Compound; Symmetry; Case; Theory; Remark; Result; expt.
cubic Fr₂KLaI₆; Fm3̄m, cubic; -; r²SCAN; -; "length of lattice vector a 12.97 Å; D_calc 4.217 g cm⁻³; mean nearest-neighbour (NN) spacing 3.453 Å; average distance from Fr to its 12 nearest neighbors 4.587 Å"; -
Fe5Al4Si; P4/mmm; -3% biaxial strain in the (110) plane; GGA-PBEsol; -; "length of lattice vector a 2.797 Å; c 13.74 Å; D_calc 6.421 g cm⁻³; mean nearest-neighbour (NN) spacing 2.357 Å; minimum first-shell coordination distance d_min of Fe 2.311 Å; d_max from Fe to its first coordination shell 2.817 Å"; -
orthorhombic ordered LaIn₀.₅Ga₁.₅Al₂; Amm2, orthorhombic; [001] axis strained uniaxially by -0.8%; r²SCAN; -; "length of lattice vector a 6.210 Å; b-axis lattice constant 6.175 Å; c 11.09 Å; D_calc 5.544 g cm⁻³; mean nearest-neighbour (NN) spacing 2.735 Å; minimum first-shell coordination distance d_min of In 2.670 Å"; -
half-Heusler HfNiPb; -; -; r²SCAN; -; "length of lattice vector a 6.154 Å; D_calc 12.66 g cm⁻³; mean nearest-neighbour (NN) spacing 2.665 Å"; -
β-cristobalite SiO₂; I4̄2d, tetragonal; -; HSE06; -; "length of lattice vector a 5.035 Å; c 7.336 Å; D_calc 2.146 g cm⁻³; mean nearest-neighbour (NN) spacing 1.609 Å"; "a = 5.07, c = 7.17 Å (β-cristobalite); SiO2 (phase not stated): density = 2.6 g/cm³ (not fused silica)"
rhombohedral ordered Cd₀.₆Hg₀.₄Se₀.₂Te₀.₈; R3m, rhombohedral; -; r²SCAN; -; "length of lattice vector a 4.588 Å; c 56.03 Å; D_calc 6.476 g cm⁻³; mean nearest-neighbour (NN) spacing 2.789 Å; minimum first-shell coordination distance d_min of Cd 2.740 Å; d_max from Cd to its first coordination shell 2.850 Å"; -
rhombohedral BaIrNiCu; R3m, rhombohedral; -; r²SCAN; -; "length of lattice vector a 4.237 Å; c 16.20 Å; D_calc 8.940 g cm⁻³; mean nearest-neighbour (NN) spacing 2.582 Å; minimum first-shell coordination distance d_min of Ni 2.452 Å; d_max from Ni to its first coordination shell 2.507 Å"; -
FePTe; P21/c; -; HSE06; -; "length of lattice vector a 5.994 Å; b-axis lattice constant 5.934 Å; c 5.985 Å; D_calc 7.302 g cm⁻³; mean nearest-neighbour (NN) spacing 2.315 Å; lattice angle β of the conventional cell 113.6 deg"; -
Ga2NAs; P3m1; -; r²SCAN; -; "length of lattice vector a 3.584 Å; c 6.000 Å; D_calc 5.681 g cm⁻³; mean nearest-neighbour (NN) spacing 2.092 Å; minimum first-shell coordination distance d_min of As 2.334 Å; d_max from As to its first coordination shell 2.451 Å"; -
hexagonal PtO₂; P6₃mc, hexagonal; (0001)-plane biaxial strain: -2%; r²SCAN+D3(BJ); -; "length of lattice vector a 3.066 Å; c 8.522 Å; D_calc 10.87 g cm⁻³; mean nearest-neighbour (NN) spacing 2.022 Å; minimum first-shell coordination distance d_min of Pt 2.021 Å; d_max from Pt to its first coordination shell 2.022 Å"; "unstrained PtO2 (P-3m1): density = 10.2 g/cm³; unstrained PtO2 (P63mc): a = 3.1, c = 8.32 Å (powder)"
monoclinic Li₂PbGeS₃Se; Cm, monoclinic; -; r²SCAN; -; "length of lattice vector a 8.008 Å; b-axis lattice constant 9.244 Å; c 6.136 Å; D_calc 4.465 g cm⁻³; mean nearest-neighbour (NN) spacing 2.376 Å; lattice angle β of the conventional cell 129.9 deg"; -
rhombohedral VPbO₂; R3̄m, rhombohedral; [11̄00] axis strained uniaxially by +2%; GGA-PBEsol; -; "length of lattice vector a 3.124 Å; c 20.61 Å; D_calc 8.471 g cm⁻³; mean nearest-neighbour (NN) spacing 2.131 Å; minimum first-shell coordination distance d_min of O 2.014 Å; d_max from O to its first coordination shell 2.043 Å"; -
Na3Ag3Sb2; R-3m; -; HSE06; -; "length of lattice vector a 5.774 Å; c 22.02 Å; D_calc 4.983 g cm⁻³; mean nearest-neighbour (NN) spacing 2.969 Å; average distance from Sb to its 3 nearest neighbors 2.735 Å"; -
pyrochlore Lu₂V₂O₇; Fd3̄m, cubic; -; r²SCAN; -; "length of lattice vector a 9.899 Å; D_calc 7.722 g cm⁻³; mean nearest-neighbour (NN) spacing 1.987 Å; minimum first-shell coordination distance d_min of V 1.929 Å; d_max from V to its first coordination shell 1.929 Å"; a = 9.933 Å (X-ray diffraction)
hexagonal NaH; P6₃/mmc, hexagonal; -; r²SCAN; -; "length of lattice vector a 3.318 Å; c 5.856 Å; D_calc 1.427 g cm⁻³; mean nearest-neighbour (NN) spacing 2.411 Å; average distance from Na to its 6 nearest neighbors 2.411 Å"; NaH (Fm-3m): density = 1.36 g/cm³ (298 K)
monoclinic I; P2/c, monoclinic; (001)-plane biaxial strain: -1%; rVV10; -; "length of lattice vector a 4.397 Å; b-axis lattice constant 4.668 Å; c 9.010 Å; D_calc 5.021 g cm⁻³; mean nearest-neighbour (NN) spacing 3.005 Å; minimum first-shell coordination distance d_min of I 3.005 Å"; unstrained I (Cmce): density = 4.92 g/cm³ (293 K)
trigonal CaZnOS; P3m1, trigonal; -; HSE06; -; "length of lattice vector a 3.724 Å; c 5.804 Å; D_calc 3.657 g cm⁻³; mean nearest-neighbour (NN) spacing 2.116 Å; average distance from Ca to its 3 nearest neighbors 2.288 Å"; CaZnOS (hexagonal, P63mc): density = 3.66 g/cm³ (calculated from lattice parameters)
SiS2; Fdd2; -; r²SCAN; doubtful: two programs disagree under PBEsol; "length of lattice vector a 10.79 Å; c 7.787 Å"; -
orthorhombic BeZnTe₂; Pmn2₁, orthorhombic; -; r²SCAN; -; "length of lattice vector a 4.155 Å; b-axis lattice constant 8.338 Å; c 5.883 Å; D_calc 5.372 g cm⁻³; mean nearest-neighbour (NN) spacing 2.492 Å; minimum first-shell coordination distance d_min of Be 2.445 Å"; -
tetragonal RhPdZnAl; P4mm, tetragonal; [110] axis strained uniaxially by -1.5%; r²SCAN; -; "length of lattice vector a 2.994 Å; c 6.041 Å; D_calc 9.249 g cm⁻³; mean nearest-neighbour (NN) spacing 2.565 Å; minimum first-shell coordination distance d_min of Pd 2.611 Å; d_max from Pd to its first coordination shell 3.098 Å"; -
YTeH; P-6m2; -2.4% uniaxial strain along [0001]; r²SCAN; -; "length of lattice vector a 4.029 Å; c 4.129 Å; D_calc 6.223 g cm⁻³; mean nearest-neighbour (NN) spacing 2.587 Å; minimum first-shell coordination distance d_min of Y 2.326 Å; d_max from Y to its first coordination shell 2.326 Å"; unstrained YTeH (P-6m2): a = 4.01 Å
tetragonal CaScTaIr₂; I4̄m2, tetragonal; -; r²SCAN; -; "length of lattice vector a 4.368 Å; c 10.96 Å; D_calc 10.33 g cm⁻³; mean nearest-neighbour (NN) spacing 2.753 Å"; -
orthorhombic TaW₂Ti; Imm2, orthorhombic; -; r²SCAN; -; "length of lattice vector a 3.193 Å; b-axis lattice constant 4.530 Å; c 9.115 Å; D_calc 15.03 g cm⁻³; mean nearest-neighbour (NN) spacing 2.720 Å; average distance from Ta to its 14 nearest neighbors 2.964 Å"; -
RuIr2CuAl4; P4mm; -; r²SCAN; -; "length of lattice vector a 2.981 Å; c 11.92 Å; D_calc 10.30 g cm⁻³; mean nearest-neighbour (NN) spacing 2.565 Å"; -
monoclinic TiTa₄Mo; C2/m, monoclinic; [100] axis strained uniaxially by -0.75%; r²SCAN; -; "length of lattice vector a 10.21 Å; b-axis lattice constant 3.237 Å; c 6.637 Å; D_calc 13.82 g cm⁻³; mean nearest-neighbour (NN) spacing 2.773 Å; minimum first-shell coordination distance d_min of Mo 2.722 Å"; -
tetragonal CuHg₂AlS₄; I4̄, tetragonal; -; r²SCAN; -; "length of lattice vector a 5.649 Å; c 10.94 Å; D_calc 5.900 g cm⁻³; mean nearest-neighbour (NN) spacing 2.349 Å"; -
monoclinic ordered ZnTe₀.₅Se₀.₅; Cm, monoclinic; (001)-plane biaxial strain: +1.6%; GGA-PBEsol; -; "length of lattice vector a 15.24 Å; b-axis lattice constant 4.203 Å; D_calc 4.640 g cm⁻³; mean nearest-neighbour (NN) spacing 2.483 Å; minimum first-shell coordination distance d_min of Se 2.413 Å; strain along the (001) plane normal -1.788 %"; -
monoclinic ordered In₀.₂₅Ga₀.₇₅Sb; Pm, monoclinic; -; r²SCAN; -; "length of lattice vector a 7.252 Å; b-axis lattice constant 4.395 Å; c 7.626 Å; D_calc 5.541 g cm⁻³; mean nearest-neighbour (NN) spacing 2.674 Å; lattice angle β of the conventional cell 90.01 deg"; -
RbLiCdO2; P3m1; -; r²SCAN; -; "length of lattice vector a 3.538 Å; c 7.152 Å; D_calc 5.072 g cm⁻³; mean nearest-neighbour (NN) spacing 2.277 Å; average distance from Rb to its 9 nearest neighbors 2.957 Å"; -
monoclinic CsAlSe₃; Cc, monoclinic; (001)-plane biaxial strain: +0.8%; HSE06; doubtful: two programs disagree under PBEsol; "length of lattice vector a 8.430 Å; c 6.809 Å; minimum first-shell coordination distance d_min of Cs 3.738 Å; d_max from Cs to its first coordination shell 4.114 Å"; -
tetragonal Al₃BN₂P₂; P4̄m2, tetragonal; (001)-plane biaxial strain: +0.8%; HSE06; -; "length of lattice vector a 3.344 Å; c 9.236 Å; D_calc 2.921 g cm⁻³; mean nearest-neighbour (NN) spacing 1.960 Å; minimum first-shell coordination distance d_min of Al 1.930 Å; d_max from Al to its first coordination shell 1.948 Å"; -
cubic CdSe; F4̄3m, cubic; (111)-plane biaxial strain: +3%; r²SCAN; -; "length of lattice vector a 6.209 Å; D_calc 5.321 g cm⁻³; mean nearest-neighbour (NN) spacing 2.668 Å; minimum first-shell coordination distance d_min of Cd 2.668 Å; d_max from Cd to its first coordination shell 2.697 Å; strain along the (111) plane normal -2.645 %"; "unstrained CdSe (zincblende, F-43m): density = 5.655 g/cm³ (300 K); unstrained CdSe (β (cubic), F-43m): a = 6.05 Å"